Cr8Ta3V [P-4m2, no. 115]
functional: r²SCAN
formation energy per atom: 0.11 eV atom⁻¹

Ag4CuIr [I422, no. 97]
functional: r²SCAN
formation energy per atom: 0.35 eV atom⁻¹

MgRuIrGa [F-43m]
functional: PET-OMat-S (machine-learned potential)
formation energy per atom: -0.26 eV atom⁻¹

chalcopyrite CuGaS2
functional: GGA-PBEsol
formation energy per atom: -0.62 eV atom⁻¹

AcNaSeTe [R3m, no. 160]
functional: BEEF-vdW
formation energy per atom: -1.58 eV atom⁻¹

Al2CO [P-4m2, no. 115]
functional: GGA-PBEsol
formation energy per atom: -1.26 eV atom⁻¹

Al2Pt [I4/mcm]
functional: r²SCAN
formation energy per atom: -0.71 eV atom⁻¹
measured: Al2Pt (Fm-3m): formation enthalpy = -252 kJ/mol (quoted from the de Boer and Pretorius compilations)

Al2Au2MgNiZr3 [Amm2, no. 38]
functional: r²SCAN
formation energy per atom: -0.61 eV atom⁻¹

AlSn3Sr [I4mm, no. 107]
functional: rev-vdW-DF2
remark: doubtful: this method may have relaxed the cell to another structure than the given one
formation energy per atom: -0.25 eV atom⁻¹

Si5Sn [I-4m2, no. 119]
functional: GGA-PBEsol
formation energy per atom: 0.09 eV atom⁻¹

NiPd5In2Sn4 [Immm]
functional: PET-OMat-S (machine-learned potential)
formation energy per atom: -0.45 eV atom⁻¹

Cd5In2S8 [I-4m2]
functional: r²SCAN
formation energy per atom: -0.79 eV atom⁻¹

ZrHfRu2 [Fm-3m]
functional: TM
formation energy per atom: -0.74 eV atom⁻¹

AlB2-type ScZn2
functional: HSE
remark: doubtful: it includes the strain energy of another functional's geometry
formation energy per atom: -0.37 eV atom⁻¹

HgPb6STe6 [R3m, no. 160]
functional: GGA-PBEsol
formation energy per atom: -0.33 eV atom⁻¹

As3In6PSb2 [P3m1, no. 156]
functional: PET-OMat-S (machine-learned potential)
formation energy per atom: -0.16 eV atom⁻¹

NaSrSb [F-43m]
functional: TM
formation energy per atom: -0.77 eV atom⁻¹

Cl6NaRe [R-3, no. 148]
functional: rev-vdW-DF2
remark: doubtful: it includes the strain energy of another functional's geometry
formation energy per atom: -1.01 eV atom⁻¹

Cd3HgS3Te [R3m, no. 160]
functional: r²SCAN+SOC
remark: doubtful: it includes the strain energy of another functional's geometry
formation energy per atom: -0.62 eV atom⁻¹

Cd4Po2SSe [I-4, no. 82]
functional: vdW-DF2
formation energy per atom: -0.49 eV atom⁻¹

AsO5Ta [P4/n, no. 85]
functional: DFT-LDA
remark: doubtful: it includes the strain energy of another functional's geometry
formation energy per atom: -2.34 eV atom⁻¹

Ga6SSb3Se2 [C2/m, no. 12]
functional: PET-OMAD-S (machine-learned potential)
formation energy per atom: -0.14 eV atom⁻¹

CsHgKTe [F-43m, no. 216]
functional: PET-OMat-S (machine-learned potential)
formation energy per atom: -0.76 eV atom⁻¹

NaO4RbSe [I-4, no. 82]
functional: r²SCAN
formation energy per atom: -1.49 eV atom⁻¹